First-principles data

Na3MoO4 [#31] / r2SCAN+U with independent particles and r2SCAN+U's gap, at long wavelengths / Δn(ω→0) in the IPA: 0.021 / static refractive index in the independent-particle approximation: 1.79
inverse spinel magnesium gallate [#74] / r2SCAN+rVV10 / net magnetization: 0.0 μB per atom
2Ha-tantalum diselenide / rev-vdW-DF2 / volume: 22 Å³/atom [measured: volume = 21.58 Å³/atom (diffraction)]
Li4SrCa2Si2N6 [#12] / HSE06 / calculated VBM–CBM gap: 3.4 eV